First-principles data

Within DFT (PBE), Sr2ZrSnO6(100) (No. 127) (slab thickness = 11.6 Å) is found to have an ionization potential of 5.9 eV.

Within rev-vdW-DF2, PbSe (No. 63) is found to have a volume of 29 Å³/atom. In experiments on PbSe (Fm-3m), the volume is 28.45 Å³/atom (120 K, diffraction).

Within PET-MAD-S 1.6 (machine-learned potential), the neutral carbon vacancy in KMo2AgC2 (No. 187) (24-atom simulation cell, with respect to the elemental phases) is found to have a formation energy of 1.1 eV.

The (100) surface of CoNiGe2 (Pmn21) (6.8 Å film) was studied in BLYP, where its work function equals 4.2 eV.